Calculated properties

DFT-r2SCAN gives the (5$\bar{4}$$\bar{1}$3) facet of rhombohedral V-Co compound V$_{8}$Co (R$\bar{3}$) a work function of 4.00 eV.

DFT-r2SCAN gives the (112) facet of tetragonal Mn-Al compound Mn$_{3}$Al$_{5}$ (I4/mmm) a work function of 4.19 eV.

DFT-r2SCAN predicts that the (111) facet of monoclinic Ti-V compound TiV$_{5}$ (C2/m) has a work function of 4.09 eV.

DFT-r2SCAN gives the (20$\bar{2}$1) facet of hexagonal niobium gallium carbide (Nb$_{4}$GaC$_{2}$) (P6$_{3}$/mmc) a work function of 3.98 eV.

DFT-r2SCAN gives the (110) surface of Au2ZrAl (Fm-3m) a work function of 4.56 eV.

DFT-r2SCAN gives the (10$\bar{1}$) facet of monoclinic hafnium copper silicide (Hf$_{3}$CuSi$_{3}$) (C2/m) a work function of 3.73 eV.

DFT-r2SCAN predicts that the (11$\bar{2}$4) facet of hexagonal Hf-Cu-Ga compound HfCuGa (P6$_{3}$/mmc) has a work function of 4.08 eV.

DFT-r2SCAN predicts that the (010) surface of TaW3 (Immm) has a work function of 4.78 eV.

DFT-r2SCAN predicts that the (0001) facet of χ-WCo$_{3}$ has a work function of 5.04 eV.

DFT-PBEsol predicts that the (110) surface of Th3B2C3 (P2/m) has a work function of 2.72 eV.

DFT-r2SCAN predicts that the (110) facet of cubic perovskite BaMoO$_{3}$ (Pm$\bar{3}$m) has a work function of 3.72 eV.

DFT-r2SCAN predicts that the (110) surface of Ti6IrGa (Pm-3) has a work function of 3.36 eV.

DFT-r2SCAN gives the (101) surface of Ti2NbSi (P42/n) a work function of 3.94 eV.

DFT-r2SCAN predicts that the (171) surface of Zr2CuGeSi3 (Cmcm) has a work function of 4.38 eV.

DFT-r2SCAN predicts that the (110) facet of trirutile Ta$_{2}$VO$_{6}$ has a work function of 4.25 eV.

DFT-r2SCAN gives the (110) surface of Mn2ZnN (Cmcm) a work function of 4.23 eV.

DFT-r2SCAN predicts that the (112) surface plane of GaPd2CeSi (P4/nmm, #129) has a work function of 3.79 eV.

DFT-r2SCAN gives the (201) facet of tetragonal scandium copper silicide (Sc$_{2}$CuSi$_{2}$) (P4/mbm) a work function of 4.12 eV.

DFT-r2SCAN predicts that the (01-12) surface of Li6MgGa2 (R-3m) has a work function of 3.31 eV.

r2SCAN+rVV10 gives the (061) facet of orthorhombic barium platinum arsenide (BaPtAs$_{2}$) (Cmcm) a work function of 3.52 eV.

DFT-r2SCAN predicts that the (114) surface of HfCo2B2 (I4/mmm) (no spin) has a work function of 4.28 eV.

DFT-r2SCAN predicts that the (11$\bar{2}$0) facet of hexagonal Nb-Ag compound NbAg$_{2}$ (P6/mmm) has a work function of 4.72 eV.

DFT-r2SCAN predicts that the (210) facet of tetragonal Zr-Ir compound Zr$_{4}$Ir (I4/m) has a work function of 3.97 eV.

In the lab, IrSi (Pnma) shows a work function of 5.08 eV (photoemission in UHV). DFT-r2SCAN predicts that the (010) surface of MnP-type IrSi (Pnma) has a work function of 4.93 eV.

DFT-r2SCAN gives the (100) facet of orthorhombic Sr-Au-In compound Sr$_{2}$AuIn$_{5}$ (Cmcm) a work function of 3.68 eV.

r2SCAN+rVV10 predicts that the (021) facet of orthorhombic La-Sn-Bi compound LaSnBi (Cmcm) has a work function of 4.35 eV.

DFT-r2SCAN predicts that the (110) facet of tetragonal Ti-Rh compound TiRh$_{8}$ (I4/mmm) has a work function of 4.81 eV.

DFT-r2SCAN predicts that the (110) facet of tetragonal Fe-Co compound Fe$_{2}$Co$_{3}$ (I4/mmm) has a work function of 4.89 eV.

r2SCAN+rVV10 gives the (0001) facet of trigonal SnSiTe$_{3}$ (P$\bar{3}$1m) a work function of 4.91 eV.

DFT-r2SCAN predicts that the (110) surface of Ti2Ge3 (Cmce) has a work function of 4.50 eV.

DFT-PBEsol predicts that the (211) surface of A15 Ti3Ir (Pm-3n) has a work function of 3.87 eV.

DFT-r2SCAN gives the (021) facet of orthorhombic Sc-Au-Cd compound Sc$_{6}$Au$_{5}$Cd (Cmmm) a work function of 3.25 eV.